monoclinic CaBiGaTiO$_6$ (No. 7) by r²SCANh => static dielectric constant 150.5
orthorhombic AcAl$_2$N$_3$ (No. 36) by r2SCAN => static dielectric constant 23.0
orthorhombic BaSiO$_3$ (No. 19) by r²SCAN0 => static dielectric constant 11.6 [experiment: static permittivity 11.1 (polycrystal, 92.4% dense, Hakki-Coleman resonator)]
monoclinic Cu$_2$Ti$_2$SnO$_8$ (No. 12) by r²SCAN+U, with HSE06's ε∞ => static dielectric constant 22.9
trigonal La$_4$InAl$_3$N$_8$ (No. 152) by HSE06 => static dielectric constant 20.8
triclinic Tl$_2$Hg$_4$GaCl$_9$ (No. 2) by HSEsol => static dielectric constant 10.8
monoclinic TiGeO$_4$ (No. 13) by r2SCAN => static dielectric constant 32.0
orthorhombic CsPb$_2$I$_5$ (No. 65) by r²SCAN+rVV10 => static dielectric constant 47.1
rhombohedral ZnCN$_2$ (No. 166) by r2SCAN => static dielectric constant 16.3
tetragonal FeB$_2$O$_4$ (No. 82) by HSE06 => static dielectric constant 11.5
KRuO3 (P63/mmc) by r²SCAN, with HSE06's ε∞ => static dielectric constant 31.4
orthorhombic Gd$_2$ZrO$_5$ (No. 63) by r²SCAN, with HSE06's ε∞ => static dielectric constant 12.9